DFT-PBEsol predicts that Al5InN3P3 in P3m1 has an E_f of -0.55 eV per atom. SevenNet-l3i5 (machine-learned potential) gives Ca3AlN in Pm-3m a longitudinal wave speed cL in a polycrystal of 6.672 km s⁻¹, a transverse sound velocity vt of the polycrystalline aggregate of 3.860 km s⁻¹ and a ΘD (elastic) of 444.6 K. BLYP+D3 gives As2In3PTe3Zn3 in Cm (remark: doubtful: it includes the strain energy of another functional's geometry) an E_f of -0.45 eV per atom. DFT (r2SCAN) gives KNa2O3PS in Cm (biaxially strained by -1% in the (001) plane) an elastic strain energy of 0.568 meV per atom and an average in-plane normal stress (+ tensile, − compressive) of -0.568 GPa. GFN1-xTB (tight binding) predicts that CGe3PbSi3 in Pmm2 (biaxially strained by +1.2% in the (100) plane) (remark: doubtful: the gap is so narrow that the bands may be crossed or inverted) has a theoretical minimum vertical band gap of 0.204 eV. hybrid DFT (HSE06) gives GeHgS in P3m1 (biaxially strained by -2.4% in the (0001) plane) a theoretical VBM–CBM gap of 0.66 eV. hybrid DFT (HSE06) gives Ba2OS3Ti in Immm a theoretical VBM–CBM gap of 1.75 eV. DFT (r2SCAN) gives vanadium monoboride (VB) in Pnma a V/N of 9.0 Å³/atom. Measurements on VB (Cmcm) find a volume of 9.16 Å³/atom (295 K, diffraction). DFT-PBEsol predicts that ordered Ta0.5Nb1.5Ni in Fmm2 (at the lattice parameters of TaW3Ni2) (remark: without LO-TO splitting) has a highest Γ-point phonon frequency of 363 1/cm. r2SCAN0 predicts that Cd5Se2Te4Zn in P3m1 has a theoretical VBM–CBM gap of 2.08 eV. DFT (r2SCAN) predicts that PbSSeSn in R3m (P = 1 GPa) (remark: doubtful: the cell may not be fully relaxed) has a c-axis lattice parameter of 41.31 Å, a mean NN distance of 2.957 Å, a minimum first-shell coordination distance d_min of Pb of 2.962 Å and a first-shell Pb bond distance (max.) of 3.047 Å. PET-OMat-S (machine-learned potential) gives Al3GeRu4 in P4/mmm (at the lattice parameters of Fe4Al3Ge) (remark: without LO-TO splitting) a highest Γ-point phonon frequency of 417 1/cm.